First-principles data

Ru4Ir3 (P3m1), +1.5% uniaxial strain along [11-20]; CHGNet 0.3.0 (machine-learned potential); ΔE vs. the undeformed cell: 1.671 meV per atom; uniaxial stress (+ tensile, − compressive): 2.618 GPa
HfO4Sn (P-4m2); r2SCAN meta-GGA (remark: doubtful: it includes the strain energy of another functional's geometry); ΔEf: -2.83 eV per atom
B2HgLi (P-6m2), at 6 GPa; DFT (PBE); a-axis length: 4.286 Å; cell parameter along the c axis: 3.168 Å; ρ: 7.550 g/cm³; mean NN distance: 2.029 Å; average nearest-neighbor distance at the 3-coordinate Hg site: 2.474 Å
AlKO6Ru2 (Imm2), biaxially strained by +0.5% in the (001) plane; MACE-MPA-0 (machine-learned potential); ΔE vs. the undeformed cell: 0.428 meV per atom; mean in-plane normal stress in the tension-positive convention: 1.236 GPa
C8Si7Sn (P3m1), biaxially strained by -0.8% in the (0001) plane; revPBE+D3(BJ); computed direct gap Eg,dir: 2.325 eV
Nb3W4 (Cm), +3% shear strain between [010] and [001]; DFT (PBE) (remark: doubtful: the differences between the cells may be largely numerical noise or rounding); density of states within about 0.2 eV of the Fermi energy: 0.552 states/eV per atom
Sc2SSeTe, sheet; HSE03 (remark: doubtful); CBM depth below vacuum: 4.21 eV
GeNi4Si3 (Pm), +2.25% shear deformation between [001] and [100]; DFT (PBE); mean NN distance: 2.304 Å; smallest first-neighbour distance of silicon: 2.274 Å; largest Si–ligand distance in the first coordination shell: 2.762 Å
Cu4Ga3InO8 (P-3m1); DFT (PBEsol); electron band mass: 0.54 mₑ
Hf5Sr (P2/m); PET-OMAD-S (machine-learned potential) (remark: without LO-TO splitting); top zone-centre optical mode: 157 1/cm
4H-silicon carbide, -3% strain along the [0001] axis, no transverse cell relaxation; DFT (PBEsol); ΔE vs. the undeformed cell: 16.71 meV per atom; uniaxial stress (+ tensile, − compressive): -17.35 GPa
Al3La2O9Y (P-3m1); r²SCAN+D3(BJ)-ATM; computed direct gap Eg,dir: 4.036 eV
TlCrV2O8 (P21/m); PBE+U; a-axis length: 5.089 Å; b lattice parameter: 8.813 Å; cell parameter along the c axis: 8.253 Å; lattice angle β of the conventional cell: 101.4 deg
VRuS4 (P21/c), at 5 GPa; HSEsol; maximum local spin moment: 2.449 Bohr magnetons
rock salt cadmium telluride; PBE+D4; density of states within about 0.2 eV of the Fermi energy: 0.430 states/eV per atom; mean magnitude of the group velocity on the Fermi surface: 5.565 10⁵ m/s
wurtzite ZnTe (P63mc), -0.5% biaxial strain in the (0001) plane; HSE06@PBE; computed band gap: 1.94 eV [lab value: ZnTe (P63mc): band gap = 2.3 eV (nanostructure, micro-photoluminescence of single nanowires at room temperature)]
chromium niobate (CrNbO4) (I-4m2), (001)-plane biaxial strain: +3%, cell clamped out of plane; PET-OMat-S (machine-learned potential); ΔE vs. the undeformed cell: 28.57 meV per atom; mean in-plane normal stress in the tension-positive convention: 11.23 GPa
β-tridymite silica, biaxially strained by +2% in the (0001) plane; non-SCC DFTB (tight binding); cell volume per atom: 16.6 Å^3/atom [lab value: unstrained SiO2 (P63/mmc): volume = 15.23 Å³/atom (diffraction)]
MgSnZn2O4 (P-42m); DFT (PBE); a-axis length: 4.859 Å; cell parameter along the c axis: 4.752 Å; ρ: 5.000 g/cm³; mean NN distance: 2.058 Å; smallest first-neighbour distance of oxygen: 2.022 Å; largest O–ligand distance in the first coordination shell: 2.256 Å
CsGaO6Re2 (P4/mmm), biaxially strained by -1% in the (001) plane; DFT (PBEsol) (remark: doubtful); maximum local spin moment: 0.175 Bohr magnetons; ΔE vs. the undeformed cell: 3.489 meV per atom
Hf3O8W (Pmmm), (001)-plane biaxial strain: +3%, cell clamped out of plane; r2SCAN meta-GGA (remark: doubtful: the average over energy may be far from the value at the Fermi level itself, and can even change the other way); density of states within about 0.4 eV of the Fermi energy: 0.417 states/eV per atom
SbI3, sheet; DFT (PBE); a-axis length: 7.659 Å; mean NN distance: 3.058 Å; distance between the outermost atomic planes: 3.578 Å
WAlN2 (P3m1); PET-OMAD-S (machine-learned potential); cell volume per atom: 11.0 Å^3/atom
cubic molybdenum(VI) oxide; PET-OMAD-S (machine-learned potential); arithmetic mean of the Voigt and Reuss shear moduli: 115.2 GPa; VRH-averaged elastic modulus E: 293.4 GPa; elastic stiffness coefficient c11: 559.6 GPa; elastic stiffness coefficient c12: 45.06 GPa; elastic stiffness coefficient c44: 62.63 GPa; Poisson's ratio from the Hill-averaged bulk and shear moduli: 0.274